First-principles data

## Cd4Mg3Se2Te5 [R3m]
DFT-HSE06 results
volume per atom: 32.6 Å³/atom

## Cd2ZnSe3 [Cmc21]
DFT-r2SCAN results
theoretical Eg^dir: 1.240 eV
observed: Cd2ZnSe3 (alloy, P63mc): band gap = 1.99 eV (295 K, photoluminescence)

## RhSn2 [I4/mcm]
DFT-PBEsol results
DOS within ~0.2 eV of EF: 0.393 states/eV per atom

## Ba2MgIn3 [Cm]
HISS results
DOS within ~0.2 eV of EF: 0.399 states/eV per atom

## SrLaPd2Sb2 [P-3m1]
DFT-HSE06 results
volume per atom: 26.4 Å³/atom

## orthorhombic yttrium indate
optB86b-vdW results
remark: doubtful: it includes the strain energy of another functional's geometry
ΔEf: -2.76 eV/atom

## Cu2GeCl6 [R-3]
DFT (LDA) results
Hill-averaged shear modulus GH: 15.23 GPa
Hill-averaged Young's modulus: 39.51 GPa
c11: 78.25 GPa
c12: 38.92 GPa
c13: 11.97 GPa

## Ga2Al4N3As3 [Cm]
DFT-PBEsol results
DOS within ~0.4 eV of EF: 0.082 states/eV per atom
Hill-averaged shear modulus GH: 46.79 GPa
Hill-averaged Young's modulus: 121.4 GPa
Voigt-Reuss-Hill Poisson ratio ν_VRH: 0.297
polycrystalline longitudinal elastic wave velocity vl: 6.042 km s⁻¹
aggregate shear-wave velocity VS: 3.246 km s⁻¹